Li [Im-3m] | rev-vdW-DF2 | volume: 20.2 Å³ per atom [experiment: volume 21.63 Å³/atom (293 K, diffraction)]
zabuyelite (Li2CO3) [No. 15] | r2SCAN | volume: 9.6 Å³ per atom [experiment: volume 9.74 Å³/atom (diffraction)]
NdIr2 [Fd-3m] | MS2 | volume: 18.1 Å³ per atom [experiment: volume 18.33 Å³/atom (diffraction)]
CaCu5-type LaNi5 [No. 191] | LDA | volume: 13.2 Å³ per atom [experiment: volume 14.42 Å³/atom (diffraction)]
trigonal CsTa3O6(SeO3)2 [No. 164] | PBEsol | volume: 15.8 Å³ per atom [experiment: volume 15.47 Å³/atom (293 K, diffraction)]
Ni2TiSn [Fm-3m] | rVV10 | volume: 14.6 Å³ per atom [experiment: volume 14.11 Å³/atom (diffraction)]
cubic ZrTe3O8 [No. 206] | HSE06 | volume: 15.7 Å³ per atom [experiment: volume 15.06 Å³/atom (293 K, diffraction)]
β-ThSi2 | PBEsol | volume: 19.9 Å³ per atom [experiment: volume 20.38 Å³/atom (diffraction)]
orthorhombic Ag2PdO2 [No. 71] | optB88-vdW | volume: 13.9 Å³ per atom [experiment: volume 13.56 Å³/atom (diffraction)]
zinc-blende GaAs [No. 216] | HSE06 | volume: 22.9 Å³ per atom [experiment: volume 22.59 Å³/atom (diffraction)]
trigonal Rb3Sb2Br9 [No. 164] | rev-vdW-DF2 | volume: 36.0 Å³ per atom [experiment: volume 37.89 Å³/atom (diffraction)]
tetragonal LaC2 [No. 139] | RPBE | volume: 17.6 Å³ per atom [experiment: volume 16.95 Å³/atom (diffraction)]